DFT results

* hexagonal FeCo2 (11-20) [#187], d_slab = 3.7 Å: DFT (PBEsol) density of states within about 0.2 eV of the Fermi level 1.084 states/eV per atom, spin polarisation near the Fermi level -59.61 %, largest spin moment on one atom 2.868 μB
* monoclinic MoSe2 [#11], isolated sheet, 1 ML: PBE+D3(BJ) work function 5.0 eV; vs experiment: MoSe2 (hexagonal monolayer, P63/mmc): work function = 4.35 eV (monolayer, film, 300 K, UPS)
* orthorhombic TiPtSi2 (100) [#31], d_slab = 8.1 Å: DFT (PBEsol) (remark: doubtful: it includes the strain energy of another functional's geometry) surface energy 1.3 J/m²
* cubic ordered HgSe0.25S0.75 [#215]: RPBE+D3 energy of mixing from HgS and HgSe in the F-43m structure 3.601 meV/atom
* orthorhombic HfVSi4 [#38]: DFT (PBE) volume 15 Å³ per atom
* beta-NaFeO2-type LiGaSe2, bromine dopant on a selenium site (site 1 of 2), 1 of 16 replaced: PBEsol+D3(BJ) net spin moment of the cell 0.972 μB, largest spin moment on one atom 0.310 μB
* trigonal Sn3SSe5 [#157], isolated sheet, 2-layer slab: DFT-LDA calculated smallest direct gap 0.837 eV; vs experiment: bulk Sn3SSe5 (alloy, P-3m1): optical gap = 1.41 eV (300 K, piezoreflectance)
* wurtzite CdTe [P63mc]: PET-MAD-S 1.6 (machine-learned potential) volume 35 Å³ per atom; vs experiment: CdTe (F-43m): volume = 34.01 Å³/atom (diffraction)
* orthorhombic Si6C5Ge [#25], neutral carbon vacancy (site 1 of 3), supercell size: 48 atoms, reference: pure elements: r2SCAN+rVV10 formation energy 3.7 eV
* monoclinic Pt4Au [#12]: DFT (PBE) (remark: doubtful) density of states within about 0.4 eV of the Fermi level 1.259 states/eV per atom
* trigonal ordered MoS1.25Te0.75 [#156], neutral tellurium vacancy (site 1 of 3), 36-atom simulation cell: r2SCAN meta-GGA net spin moment of the cell 0.084 μB, largest spin moment on one atom 0.021 μB
* PdNi5 [C2/m], Co substituting for Ni (next to 9 Ni and 3 Pd), 1 in 30: r2SCAN meta-GGA (remark: doubtful: it includes the strain energy of another functional's geometry) substitution energy 0.0 eV
* trigonal ordered Mg0.25Zn0.75O [#156]: DFT (PBEsol) calculated smallest direct gap 1.106 eV; vs experiment: Mg0.25Zn0.75O (alloy, wurtzite, P63mc): band gap = 3.8 eV (film, 300 K, optical absorption)
* tetragonal SnSe2 [#122]: DFT (PBE) calculated widest gap near the Fermi level 1.309 eV, calculated gap between filled and empty levels 1.309 eV; vs experiment: SnSe2 (P-3m1): band gap = 1.23 eV (piezoreflectance and absorption)
* rhombohedral ordered In0.5Ga0.5P0.5Sb0.5 (11-20) [#160], d_slab = 6.4 Å: DFT-LDA calculated band gap 0.2 eV
* SnSiO4 [C2221], (110) surface, 15.3 Å film: DFT (PBEsol) mean distance to the nearest neighbour 1.692 Å, distance between the film's outermost nuclei 13.26 Å, shortest distance between two atoms 1.604 Å
* Nb2SSe3 [P3m1], neutral Se vacancy (site 3 of 3), 24-atom cell, from the pure elements: rev-vdW-DF2 (remark: doubtful: it includes the strain energy of another functional's geometry) formation energy 2.2 eV
* Ag4AlIn3Te8 [C2]: DFT (PBE) (remark: doubtful: the gap is so narrow that the bands may be inverted) electron effective mass 0.04 electron masses
* CaMg2As2 [P-3m1], neutral As vacancy, 30-atom cell, from the pure elements: PET-OMat-S (machine-learned potential) formation energy 3.1 eV
* LaMn2Ge2 [I4/mmm], neutral Ge vacancy, 25-atom cell, from the pure elements: DFT (PBE) formation energy 3.0 eV
* galena (PbS) [Fm-3m], As substituting for S, 1 in 16: DFT (PBE) lattice constant a 6.006 Å, mean distance from the doped site to its 6 nearest neighbours 2.999 Å, change in volume per atom -0.117 %
* hexagonal Ti2Sn [#194]: DFT (PBEsol) volume 18 Å³ per atom; vs experiment: volume = 17.81 Å³/atom (diffraction)
* trigonal SnWS2TeSe [#156], neutral tellurium-on-tin antisite defect, 24-atom simulation cell: vdW-DF-cx density of states within about 0.4 eV of the Fermi level 0.194 states/eV per atom
* monoclinic ordered MgSn0.5Ge0.5N2 [#7]: r2SCAN meta-GGA mean electronic relative permittivity 5.068, long-wavelength refractive index (mean over directions) 2.251